We ran HSE on Na2SrSiO4 [No. 121] and found that its crystallographic density Dx is 3.565 g/cm^3, its mean NN distance is 1.919 Å, its lattice parameter a is 5.676 Å, its c is 6.526 Å and its average bond length from Na to its 4 closest atoms is 2.223 Å.
We ran GGA-PBEsol on Hf2TiZr6Ag3 [No. 65] (remark: without LO-TO splitting) and found that its highest Γ-point phonon frequency is 208 cm⁻¹.
When W2Ir3Zn [No. 123] is calculated with GGA-PBEsol, the density of states within about 0.2 eV of the Fermi energy is 0.469 states/eV per atom, the VRH shear modulus G is 161.6 GPa, the polycrystalline Young's modulus (Hill) is 410.9 GPa, the elastic modulus C11 is 598.4 GPa, the elastic modulus C12 is 121.5 GPa and the elastic modulus C13 is 214.1 GPa.
When Hf2ZrWN4 [No. 156] is calculated with GGA-PBEsol, the B0 is 290 GPa.
We ran PBEsol+DMFT on Hf2Mo3Cr [No. 166] and found that its largest paramagnetic-state d-shell local moment at long times is 0.234 μB, its largest instantaneous d-shell magnetic moment is 2.064 μB and its quasiparticle mass enhancement factor m*/mb is 1.141.
We ran EAM (force field) on L12 Co3Pt and found that its VRH shear modulus G is 54.65 GPa, its polycrystalline Young's modulus (Hill) is 149.8 GPa, its elastic modulus C11 is 229.1 GPa, its elastic modulus C12 is 175.4 GPa, its elastic modulus C44 is 87.62 GPa and its Poisson's ratio νH in the Hill approximation is 0.371.
When unstrained Gd2O3 (Ia-3) is measured, the volume is 15.70 Å³/atom (diffraction). When hexagonal gadolinium sesquioxide [No. 164] (-1.2% equibiaxial strain in (10-10)) is calculated with rigid-ion Morse (force field), the atomic volume is 15 Å^3/atom.
When Ti2PtN [R-3m] (on the lattice of Ti2RhN) is calculated with GGA-PBEsol (remark: doubtful), the bare c-axis plasma frequency ωp,c is 2.199 eV.
We ran GGA-PBEsol on Ti4Zn [No. 139] (+2.4% equibiaxial strain in (100)) and found that its density of states within about 0.2 eV of the Fermi energy is 1.179 states/eV per atom, its strain-induced change in total energy is 9.474 meV atom⁻¹ and its mean in-plane normal stress in the tension-positive convention is 4.089 GPa.
When MgGaPO [Pca21] is calculated with GGA-PBEsol, the ΔHf is -1.3 eV/atom.
We ran r²SCAN on Al2BAs2Sb [No. 44] and found that its lowest zone-center optical phonon frequency (negative if imaginary) is 103.7 cm⁻¹, its direction-averaged lattice contribution to the thermal conductivity at 300 K is 66.73 W/mK and its mean phonon thermal conductivity κph at 300 K, excluding phonon-isotope scattering is 68.95 W/mK.
We ran GGA-PBEsol on Li3AlGa2O6 [No. 12] and found that its calculated E_gap is 4.5 eV.
When Ba2CaMg6Sb6 [No. 162] is calculated with PET-OMat-S (machine-learned potential), the atomic volume is 32 Å^3/atom.
We ran MACE-MPA-0 (machine-learned potential) on V2GaC [No. 160] and found that its lowest zone-center optical phonon frequency (negative if imaginary) is 113.6 cm⁻¹.
When MgHgZn2Te4 [No. 156] is calculated with DFT-LDA, the ΔHf is -0.4 eV/atom.
We ran HSE on AlInPBi [Pmm2] and found that its density of states within about 0.2 eV of the Fermi energy is 0.016 states/eV per atom, its VRH shear modulus G is 29.02 GPa, its polycrystalline Young's modulus (Hill) is 74.21 GPa, its Poisson's ratio νH in the Hill approximation is 0.279, its polycrystalline P-wave velocity is 4.114 km/s and its polycrystalline shear wave velocity is 2.279 km/s.
We ran SevenNet-l3i5 (machine-learned potential) on K2FBr [R-3m] and found that its atomic volume is 28 Å^3/atom.
We ran DD-r²SCANH on Sn3GeO8 [P-4m2] (at 5 GPa) and found that its calculated lowest direct bandgap is 5.128 eV.
We ran rVV10 on SnGeO2 [No. 99] ((001) in-plane biaxial strain of -4.5%, no out-of-plane cell relaxation) and found that its mean NN distance is 2.110 Å, its shortest Sn–neighbor distance in the first coordination shell is 2.213 Å and its longest center-to-vertex distance in the Sn coordination polyhedron is 2.213 Å.
We ran SevenNet-0 (machine-learned potential) on LaAuPd2 [No. 160] (remark: without LO-TO splitting) and found that its highest Γ-point phonon frequency is 165 cm⁻¹.
We ran rVV10 on Pb3CdSSe3 [No. 44] (-0.5% equibiaxial strain in (001)) and found that its atomic volume is 28 Å^3/atom.
When Cs2PbZn2Se3S [No. 8] is calculated with HSE, the crystallographic density Dx is 5.263 g/cm^3, the mean NN distance is 2.766 Å, the lattice parameter b is 4.232 Å, the c is 8.469 Å, the β (conventional cell) is 110.0 ° and the mean Pb-site bond distance (CN = 10) is 3.296 Å.
When MgCd2STe2 [C2] is calculated with GGA-PBEsol, the ΔHf is -0.5 eV/atom.
When ZrPd2Au [No. 139] (at p = 20 GPa) is calculated with GGA-PBEsol (remark: without LO-TO splitting), the highest Γ-point phonon frequency is 219 cm⁻¹.
When TaCoAl [No. 74] is calculated with r²SCAN, the ΔHf is -0.3 eV/atom.
We ran GGA-PBEsol on Au2NiIn [I-4m2] (on the lattice of Au2AgIn) and found that its calculated E_gap is 0.0 eV.
We ran r²SCAN0 on KClF2 [No. 12] and found that its calculated lowest direct bandgap is 6.538 eV.
When In3AlSbAs3 [No. 25] (at the lattice parameters of In3AlSbP3) is calculated with GW (G0W0@r²SCAN), the calculated lowest direct bandgap is 1.204 eV.
When CuAu-ordered CuInS2 [P-4m2] (+1% biaxial strain in the (001) plane, other dimensions held) is calculated with DFT-LDA, the lowest zone-center optical phonon frequency (negative if imaginary) is 68.77 cm⁻¹.
We ran GGA-PBEsol on GaAl3As3Sb [No. 156] (remark: without LO-TO splitting) and found that its highest Γ-point phonon frequency is 370 cm⁻¹.
Experiment gives SrFeO3 (Pm-3m) an ordered moment of 2.7 μB (cubic perovskite, for Fe, 77 K, stoichiometric, helical order). We ran LDA+SOC on cubic perovskite SrFeO3 [Pm-3m] and found that its density of states within about 0.2 eV of the Fermi energy is 0.244 states/eV per atom, its maximum local spin moment is 2.722 μB and its maximum absolute local orbital moment is 0.021 μB.
We ran HSE on MgNbPt2 [No. 123] and found that its elastic modulus C33 is 247.2 GPa, its elastic modulus C44 is 121.0 GPa, its Poisson's ratio νH in the Hill approximation is 0.263, its polycrystalline P-wave velocity is 4.812 km/s, its polycrystalline shear wave velocity is 2.729 km/s and its Debye temperature (elastic) is 360.7 K.